Computed values

RuNiSi2 (space group P21) | PBE | bulk modulus 210 GPa
SrCa6Si (space group P4/mmm) | PBE | calculated band gap 0.00 eV
geikielite (MgTiO3) (space group R-3) | rev-vdW-DF2 (remark: doubtful: it includes the strain energy of another functional's geometry) | energy of formation -3.19 eV per atom [experiment: formation enthalpy -1572.6 kJ/mol, or -3.2598 eV/atom (geikielite, 298.15 K)]
NaScHf2O6 (space group I-42m) | BLYP | hole mass (harmonic mean over directions) 1.251 m_e
Fe3Si (space group Fm-3m), lattice parameters set to Fe3Al values | SevenNet-0 (machine-learned potential) | lowest optical phonon at the zone centre (negative if imaginary) 168.6 cm⁻¹
α-Zr (space group P63/mmc), -2.4% biaxial strain in the (0001) plane | PBEsol | strain normal to the (0001) plane 2.307 %
KLaCr2O6 (space group P4/mmm), at 4 gigapascals | PBE | density of states within about 0.2 eV of the Fermi level 0.486 states/eV per atom | spin polarisation near the Fermi level 99.78 % | largest spin moment on one atom 1.548 μB
GeSi2C2 (space group R3m), at 4.5 GPa | LDA | volume 11.7 Å³ per atom
MnCoPtNi (space group Pmmm) | SevenNet-0 (machine-learned potential) | shear modulus (Hill average) 54.02 GPa | Young's modulus (Hill average) 138.1 GPa
HgZnCl4, sheet, +3% uniaxial strain in its plane, at right angles to a shortest lattice vector | HSE06@PBE | calculated smallest direct gap 3.953 eV
SnHgS2 (space group R-3m) | PBE (remark: doubtful: it includes the strain energy of another functional's geometry) | energy of formation -0.20 eV per atom
TiO2 (space group P3121), +1.6% axial strain in the [1-100] direction | Buckingham (force field) (remark: doubtful) | energy relative to the unstrained cell 0.507 meV/atom | uniaxial stress, positive in tension 0.486 GPa
alpha′-Ag3In (space group Pm-3m) | LDA | volume 17.4 Å³ per atom [experiment: volume 17.79 Å³/atom (diffraction)]
ordered WGe0.25Si1.75 (space group Amm2), at 8 gigapascals | SCAN | density of states within about 0.4 eV of the Fermi level 0.093 states/eV per atom
SnI2, 2D form | PBE (remark: without LO-TO splitting) | top optical phonon 140 cm⁻¹
10H-ZnS (space group P63mc), -1.5% uniaxial strain along [11-20], other dimensions held | LDA | calculated smallest direct gap 1.884 eV [experiment: unstrained ZnS (F-43m): band gap 3.7 eV (295 K, optical transmission)]